Calculated properties

Within HISS, P substituting for S (next to 1 Mn and 2 Ni) in a sheet of MnNiS4 (1 in 24) (remark: doubtful) is found to have a calculated largest energy gap near the Fermi level of 0.681 eV and a calculated highest occupied to lowest unoccupied eigenvalue gap of 0.681 eV.
A neutral Mg vacancy in MgCd3Se4 (P3m1) (32-atom cell) was studied in HSE06, where its calculated largest energy gap near the Fermi level equals 1.024 eV, its calculated highest occupied to lowest unoccupied eigenvalue gap equals 0.550 eV, its net spin magnetization integrated over the cell equals 2 μ_B and its highest spin moment of any atom equals 0.393 μ_B.
Within DD-RSH-CAM, chlorine incorporated on the tellurium sublattice in LiLuSTe (No. 156) (1 out of 9) is found to have a calculated largest energy gap near the Fermi level of 2.310 eV and a highest spin moment of any atom of 0.080 μ_B.
Within r2SCAN, Cd substituting for Mo in wolframite-type MgMoO4 (P2/c) (1 in 4) (remark: doubtful) is found to have a calculated largest energy gap near the Fermi level of 1.318 eV. Experiment gives MgMoO4 (C2/m) an optical gap of 4.97 eV (the energy at which the edge's Urbach tails converge, from 100 to 500 K, by optical absorption, on a single crystal).
Within HSE06, wurtzstannite copper zinc tin sulfide (remark: doubtful) is found to have a calculated largest energy gap near the Fermi level of 1.228 eV.
Ga₇P₆Sb (No. 160) was studied in r2SCAN+D3(BJ), where its calculated largest energy gap near the Fermi level equals 0.256 eV and its calculated highest occupied to lowest unoccupied eigenvalue gap equals 0.256 eV.
A neutral tin-on-zinc antisite defect (site 1 of 2) in SnZnO₂ (No. 6) (simulation box of 32 atoms) was studied in DSH, where its calculated largest energy gap near the Fermi level equals 1.472 eV and its calculated highest occupied to lowest unoccupied eigenvalue gap equals 1.472 eV.
Within HSE06, a neutral selenium vacancy in ordered Cd₀.₇₅Zn₀.₂₅Se (No. 215) (simulation box of 32 atoms) is found to have a calculated largest energy gap near the Fermi level of 2.284 eV and a calculated highest occupied to lowest unoccupied eigenvalue gap of 2.284 eV.
Pb₇S₃SeTe₃ (No. 8) was studied in HSE06, where its calculated largest energy gap near the Fermi level equals 0.715 eV and its calculated highest occupied to lowest unoccupied eigenvalue gap equals 0.715 eV.
Within HSE06, a neutral aluminum-on-antimony antisite defect (site 4 of 4) in ordered Ga₀.₂₅Al₀.₇₅Sb (No. 156) (simulation box of 32 atoms) is found to have a calculated largest energy gap near the Fermi level of 0.572 eV and a calculated highest occupied to lowest unoccupied eigenvalue gap of 0.000 eV.
Ruthenium incorporated on the germanium sublattice in GeBi₄Te₇ (No. 164) (1 out of 4) was studied in GW (G0W0@r2SCAN), where its calculated largest energy gap near the Fermi level equals 0.496 eV and its calculated highest occupied to lowest unoccupied eigenvalue gap equals 0.496 eV. Measurements on undoped GeBi4Te7 (P-3m1) find a band gap of 0.22 eV (0 K).
Within B3LYP, a neutral Si-on-Ge antisite (site 1 of 7) in Sn3Ge7Si6 (Cm) (48-atom cell) is found to have a calculated largest energy gap near the Fermi level of 0.446 eV and a calculated highest occupied to lowest unoccupied eigenvalue gap of 0.446 eV.
Within HSE06, Na2MnSiO4 (Pc) is found to have a calculated largest energy gap near the Fermi level of 3.555 eV, a calculated highest occupied to lowest unoccupied eigenvalue gap of 3.555 eV and a highest spin moment of any atom of 4.517 μ_B.
Lead incorporated on the indium sublattice in a sheet of InGaSeTe (1 out of 9) was studied in HSE06, where its calculated largest energy gap near the Fermi level equals 0.622 eV and its highest spin moment of any atom equals 0.178 μ_B.
A neutral tin-on-gallium antisite defect in In₂Ga₂SnO₈ (No. 12) (simulation box of 39 atoms) was studied in HSE06, where its calculated largest energy gap near the Fermi level equals 3.014 eV and its calculated highest occupied to lowest unoccupied eigenvalue gap equals 0.000 eV.
Niobium incorporated on the silver sublattice in chalcopyrite silver gallium telluride (12.5% Nb-doped) was studied in HSE06, where its calculated largest energy gap near the Fermi level equals 0.622 eV and its calculated highest occupied to lowest unoccupied eigenvalue gap equals 0.085 eV. In experiments on undoped AgGaTe2 (chalcopyrite, I-42d), the band gap is 1.32 eV (298 K, direct).
Within LDA, a neutral arsenic vacancy (site 1 of 2) in K₂As₃ (No. 69) (simulation box of 30 atoms) (remark: doubtful: the moment doesn't fit the electron count, so bands are partly filled on this k-mesh) is found to have a calculated largest energy gap near the Fermi level of 0.404 eV and a calculated highest occupied to lowest unoccupied eigenvalue gap of 0.000 eV.
Indium incorporated on the zinc sublattice in zinc metagermanate (ZnGeO₃) (No. 62) (1 out of 8) was studied in r2SCAN, where its calculated largest energy gap near the Fermi level equals 2.404 eV and its calculated highest occupied to lowest unoccupied eigenvalue gap equals 0.000 eV.
phosphonium bromide (PH₄Br) (No. 129) was studied in GW (G0W0@r2SCAN), where its calculated largest energy gap near the Fermi level equals 6.279 eV and its calculated highest occupied to lowest unoccupied eigenvalue gap equals 6.279 eV.
Aluminum incorporated on the silicon sublattice in SiN₂ (No. 205) (1 out of 8) was studied in HSE06, where its calculated largest energy gap near the Fermi level equals 6.359 eV and its calculated highest occupied to lowest unoccupied eigenvalue gap equals 0.000 eV.
A two-dimensional structure of cobalt trichloride (CoCl₃) was studied in mBEEF, where its calculated largest energy gap near the Fermi level equals 2.169 eV and its calculated highest occupied to lowest unoccupied eigenvalue gap equals 2.169 eV.
Selenium incorporated on the tellurium sublattice in Li₂BaSiTe₄ (No. 121) (1 out of 16) was studied in PBEsol, where its calculated largest energy gap near the Fermi level equals 0.603 eV and its calculated highest occupied to lowest unoccupied eigenvalue gap equals 0.603 eV.
Within HSE06, ordered In₁.₅Ga₀.₅O₃ (No. 148) is found to have a calculated largest energy gap near the Fermi level of 2.990 eV and a calculated highest occupied to lowest unoccupied eigenvalue gap of 2.990 eV.
cubic spinel germanium(IV) nitride was studied in HSE06, where its calculated largest energy gap near the Fermi level equals 3.439 eV and its calculated highest occupied to lowest unoccupied eigenvalue gap equals 3.439 eV.